First-principles data

cubic Pd2AlSn3 in No. 224 by PET-OMAD-S (machine-learned potential) -> atomic volume 21 Å^3/atom
orthorhombic Ca2MgSe3 in No. 71 by DFT (PBEsol) -> atomic volume 24 Å^3/atom
cubic ammonium chloride in No. 215 by rVV10 -> atomic volume 9 Å^3/atom
cubic Hg3ZnS4 in No. 215 by r2SCAN meta-GGA -> atomic volume 24 Å^3/atom
tetragonal Sc3CoPt2 in No. 123 by BEEF-vdW -> atomic volume 17 Å^3/atom
triclinic PtTe5 in No. 2 by BEEF-vdW -> atomic volume 31 Å^3/atom
monoclinic CsAuClF2 in No. 12 by r2SCAN meta-GGA -> atomic volume 27 Å^3/atom
cubic Sr3CaO4 in No. 221, uniaxial strain ∥ [001]: +1% by HSE06 hybrid DFT -> atomic volume 17 Å^3/atom
trigonal GeHf2C3 in No. 156 by DFT-LDA -> atomic volume 14 Å^3/atom
8H-silicon carbide, biaxial ε∥ = -0.5%, (0001) plane by r2SCAN meta-GGA -> atomic volume 10 Å^3/atom; vs experiment: unstrained SiC (8-layer polytype, P63mc): volume 10.34 Å³/atom (diffraction)
orthorhombic ScNiAl2 in No. 63 by r2SCAN+rVV10 -> atomic volume 16 Å^3/atom
tetragonal BaCuGe3 in No. 107 by r2SCAN meta-GGA -> atomic volume 21 Å^3/atom
SrZrSO6 in P312 by DFT (PBEsol) -> atomic volume 13 Å^3/atom
monoclinic MgCd2HgS4 in No. 6, uniaxial strain ∥ [001]: -2.4% by DFT-LDA -> atomic volume 24 Å^3/atom
trigonal Hf2Ti2P in No. 164 by r2SCAN meta-GGA -> atomic volume 19 Å^3/atom
rhombohedral CsYTe2 in No. 160 by SCAN -> atomic volume 40 Å^3/atom
trigonal Sn3Ge2Si3 in No. 156, at a pressure of 2 GPa by PET-OMat-S (machine-learned potential) -> atomic volume 26 Å^3/atom
monoclinic Os2S5 in No. 12 by DFT (PBEsol) -> atomic volume 20 Å^3/atom
rhombohedral Pb5SSe2Te2 in No. 160 by DFT-LDA -> atomic volume 28 Å^3/atom
cubic PdAuSn in No. 216 by revTPSS -> atomic volume 20 Å^3/atom
cubic W2MoRu in No. 225 by mBEEF -> atomic volume 15 Å^3/atom
ScY3Ag2 in P4/mmm by AM05 -> atomic volume 25 Å^3/atom
SrPt3Si2 in P6/mmm by DFT (PBEsol) -> atomic volume 17 Å^3/atom
trigonal SrMg2P2O8 in No. 147 by MACE-MPA-0 (machine-learned potential) -> atomic volume 15 Å^3/atom